DFT results

crystal & symmetry & case & theory & result & expt. \\
\hline
rhombohedral Rb$_{2}$AuF & R$\bar{3}$m & - & r²SCAN & calculated smallest direct gap 2.907 eV & - \\
B5P4Sb & Imm2 & - & M06-SX & calculated smallest direct gap 1.308 eV & - \\
monoclinic InAl$_{3}$P$_{2}$Sb$_{2}$ & Cm & [010], [001] shear strain component = +0.75% & HSE06 & calculated smallest direct gap 1.323 eV; energy relative to the unstrained cell 0.162 meV/atom; shear stress 0.268 GPa & - \\
rhombohedral SnSe & R$\bar{3}$m & - & HSE06 & calculated smallest direct gap 0.242 eV & SnSe (orthorhombic, Pnma): smallest direct gap = 1.2 eV (300 K) \\
hexagonal CaO & P6$_{3}$/mmc & - & HSE06 & calculated smallest direct gap 4.425 eV & CaO (NaCl structure, Fm-3m): smallest direct gap = 6.88 eV (2 K, at X) \\
triclinic NbS$_{2}$F$_{2}$ & P$\bar{1}$ & P = 4 GPa & HSE06+D3(BJ) & calculated smallest direct gap 2.669 eV & - \\
monoclinic MgCdZnS$_{3}$ & Cm & - & AM05+U & calculated smallest direct gap 2.169 eV & - \\
cubic Ba$_{2}$AlTaO$_{6}$ & Fm$\bar{3}$m & P = 2 GPa & HSE06 & calculated smallest direct gap 5.192 eV & - \\
monoclinic LiVO$_{3}$ & Cm & - & HSE06 & calculated smallest direct gap 4.505 eV & LiVO3 (C2/c): band gap = 3.1 eV (powder, 295 K, diffuse reflectance) \\
InSb-I & - & - & HSE06 & calculated smallest direct gap 0.334 eV & band gap = 0.17 eV (zincblende, 300 K) \\
Cd2Sn2AsBiSb2 & C2 & on the lattice of Zn2Sn2AsBiSb2 & HSE12s & calculated smallest direct gap 0.290 eV & - \\
tetragonal MgSn$_{2}$S$_{2}$Se & I4/mmm & - & HSE06 & calculated smallest direct gap 1.118 eV; median energy of the optical transitions 3.693 eV & - \\
orthorhombic Cd$_{4}$HgS$_{4}$Te & Imm2 & under biaxial strain of +2% in the (001) plane, other dimensions fixed & DD-r²SCANH+SOC & calculated smallest direct gap 1.145 eV & - \\
tetragonal ordered CdS$_{0.6}$Se$_{0.4}$ & I$\bar{4}$m2 & +2% uniaxial deformation along [001], cell otherwise fixed & HSE06 & calculated smallest direct gap 1.665 eV; energy relative to the unstrained cell 2.270 meV/atom; uniaxial stress, positive in tension 1.347 GPa & - \\
Sr2F2ClBr & P4mm & on the lattice of Ba2F2ClBr & HSE06 & calculated smallest direct gap 6.053 eV & - \\
tetragonal MgCd$_{2}$S$_{2}$Se & I$\bar{4}$m2 & +2.4% (001) biaxial strain & HSE06 & calculated smallest direct gap 2.416 eV & - \\
trigonal Hg$_{3}$Mg$_{5}$S$_{5}$Se$_{3}$ & P3m1 & - & HSE06 & calculated smallest direct gap 1.152 eV & - \\
orthorhombic TaNbAs$_{2}$O$_{10}$ & Amm2 & - & HSE06 & calculated smallest direct gap 4.987 eV; shear modulus (Hill average) 38.65 GPa; Young's modulus (Hill average) 103.9 GPa; Poisson's ratio (Hill average) 0.344; longitudinal speed of sound in a polycrystal 5.880 km/s; transverse speed of sound in a polycrystal 2.865 km/s & - \\
zincite (ZnO) & - & -1% [11$\bar{2}$0] uniaxial strain & r²SCAN & calculated smallest direct gap 1.218 eV & unstrained ZnO (wurtzite, P63mc): band gap = 3.2 eV \\
rhombohedral Ba$_{2}$CaV$_{2}$O$_{8}$ & R$\bar{3}$m & keeping the Ba$_{2}$SrV$_{2}$O$_{8}$ lattice & r²SCAN & calculated smallest direct gap 4.301 eV & - \\
LiSr2AgP2 & P-6m2 & - & BEEF-vdW & calculated smallest direct gap 0.741 eV & - \\
orthorhombic Ta$_{2}$O$_{5}$ & Pmmn & -1.5% [010] uniaxial strain & GAM & calculated smallest direct gap 3.574 eV & unstrained Ta2O5 (Amm2): band gap = 4.0 eV (powder, diffuse reflectance) \\
Na2LiRhCl6 & R3 & +0.8% uniaxial strain along [0001] & HSE06 & calculated smallest direct gap 3.733 eV & - \\
Zr3S5Se & Cm & on the lattice of Sn3S5Se & HSEsol & calculated smallest direct gap 1.622 eV & - \\
rhombohedral AgIrS$_{2}$ & R$\bar{3}$m & - & r²SCAN0 & calculated smallest direct gap 3.062 eV & - \\
pyrite-type SiN$_{2}$ & - & +2% [111] uniaxial strain & N12 & calculated smallest direct gap 5.759 eV & - \\
VBiO5 & C2/c & +0.75% biaxial strain in the (001) plane & r²SCAN50+SOC & calculated smallest direct gap 5.357 eV & - \\
orthorhombic Al$_{3}$GaSi$_{2}$O$_{10}$ & Pnn2 & - & r²SCAN0 & calculated smallest direct gap 7.580 eV & - \\
monoclinic La$_{4}$N$_{2}$S$_{3}$ & C2/c & -3% [010] uniaxial strain & r²SCAN+D3(BJ)-ATM & calculated smallest direct gap 2.140 eV & - \\
orthorhombic Cs$_{3}$NbO$_{2}$S$_{2}$ & Imm2 & - & HSE06 & calculated smallest direct gap 4.065 eV & - \\
orthorhombic MgHg$_{4}$SeTe$_{4}$ & Imm2 & P = 1 GPa & LC-ωPBE & calculated smallest direct gap 4.737 eV & - \\
monoclinic Sr$_{2}$GaTaO$_{6}$ & C2/m & - & HSE06 & calculated smallest direct gap 5.684 eV & - \\